First-principles data

[DFT (PBEsol)] cubic CdMg3O4 (space group P-43m, cubic): mean electronic dielectric constant ε∞ = 3.653, zero-frequency electronic refractive index (directional average) = 1.911, birefringence Δn (ne − no) = 0.000
[DFT (PBEsol)] zinc blende ZnO: volume per atom = 11.8 Å3/atom; vs lab value: ZnO (P63mc): volume 11.90 Å³/atom (293 K, diffraction)
[DFT (PBEsol)] monoclinic lithium sodium carbonate (space group C2/m, monoclinic): crystallographic density Dx = 2.312 g/cc, average nearest-neighbor distance ⟨dNN⟩ = 1.584 Å, cell length a = 8.424 Å, b-axis length = 5.446 Å, c-axis lattice parameter = 5.915 Å, conventional-cell β = 107.8 °
[PET-MAD-S 1.6 (machine-learned potential)] Cu6AlSn (space group Pmm2): volume per atom = 13.0 Å3/atom
[DFT (PBE)] TaRuN (space group P4/nmm): formation energy from the elements = -0.57 eV atom⁻¹
[DFT (PBEsol)] (10-10)-oriented hexagonal AgLi surface (space group P63/mmc, hexagonal), 7.6 Å slab: theoretical electronic band gap = 0.00 eV
[HSE06@PBE] rhombohedral gallium nitride (space group R-3m, rhombohedral): theoretical electronic band gap = 1.73 eV; vs lab value: GaN (2H, P63mc): band gap 3.39 eV (300 K)
[DFT (PBE)] In2GaAlO6 (space group P-6m2): theoretical largest eigenvalue gap in the neighborhood of the Fermi level = 1.609 eV, theoretical occupied-unoccupied gap = 1.609 eV